Computed values

Task: estimate the isotropic Eliashberg theory in PBEsol result for TcSi (P2₁3, #198).
Answer: superconducting critical temperature T_c from the isotropic Eliashberg equations 1.4 K

Q: What does isotropic Eliashberg theory in PBEsol give for ThNbC₂ (Pnma, #62)?
A: The superconducting critical temperature T_c from the isotropic Eliashberg equations is 0.5 K.

Task: estimate the isotropic Eliashberg theory in r²SCAN result for Ca₂Ag₅ (Ibam, #72).
Answer: superconducting critical temperature T_c from the isotropic Eliashberg equations 0.0 K

Task: estimate the isotropic Eliashberg theory in r²SCAN result for Y₄AsTe₃ (Cmmm, #65).
Answer: superconducting critical temperature T_c from the isotropic Eliashberg equations 0.0 K

Task: estimate the isotropic Eliashberg theory in r²SCAN result for SrPrIr₄ (F4̄3m, #216).
Answer: superconducting critical temperature T_c from the isotropic Eliashberg equations 14.8 K

Q: What does isotropic Eliashberg theory in r²SCAN give for LiSc4O5 (I4/m)?
A: The superconducting critical temperature T_c from the isotropic Eliashberg equations is 1.8 K.

Task: estimate the isotropic Eliashberg theory in r²SCAN result for Sm₄RhIn (F4̄3m, #216).
Answer: superconducting critical temperature T_c from the isotropic Eliashberg equations 0.3 K

Task: estimate the isotropic Eliashberg theory in r²SCAN result for rock-salt scandium monosulphide (Fm3̄m, #225) (spin-orbit: if heavy).
Answer: superconducting critical temperature T_c from the isotropic Eliashberg equations 8.5 K
Experimentally, it has a superconducting temperature of 4.8 K (by specific heat, on a polycrystal).